Computed values

ScHf4Ti (Amm2) by hybrid DFT (HSE06) → volume 22 Å³/atom
SnGe (Imm2, orthorhombic) by CHGNet 0.3.0 (machine-learned potential) (remark: doubtful: it relaxed to a cell whose proportions differ from the given one's by over 8%) → volume 29 Å³/atom
LaScF6 (Fm-3m, cubic) by BLYP → volume 21 Å³/atom
BaCd2PtSi (I4mm, tetragonal) by r²SCAN+rVV10 → volume 23 Å³/atom
SrMg3Ag2 (P6/mmm, hexagonal) by DFT (r2SCAN) → volume 24 Å³/atom
Sr3CaZn2 (P4/mmm, tetragonal) by SevenNet-0 (machine-learned potential) → volume 36 Å³/atom
zircon ScVO4 by PET-MAD-S 1.6 (machine-learned potential) → volume 12 Å³/atom [experiment: volume 11.79 Å³/atom (296 K, diffraction)]
Ga2AlNAs2 (Cm, monoclinic) by SOGGA11 → volume 18 Å³/atom
SrMg2TeO6 (R-3, rhombohedral), under 7.5 GPa by PET-OMat-S+D3(BJ) (machine-learned potential) → volume 12 Å³/atom
H6S2IBr (R3m) by PET-OMAD-S+D3(BJ) (machine-learned potential) → volume 16 Å³/atom
K2NaLiTeSe (I212121) by PET-OMat-S (machine-learned potential) → volume 31 Å³/atom
Sr6ZrO8 (Fm-3m) by DFT (r2SCAN) → volume 17 Å³/atom
In2PtAg (P4/mmm, tetragonal) by DFT (r2SCAN) → volume 19 Å³/atom
FrPtF6 (R-3m, rhombohedral), (0001) in-plane biaxial strain of +2% by r²SCAN-L → volume 19 Å³/atom
MgGe2S2Se (Immm, orthorhombic) by PET-OMat-S (machine-learned potential) → volume 20 Å³/atom
ZnY2 (P4/mmm) by DFT-PBEsol → volume 25 Å³/atom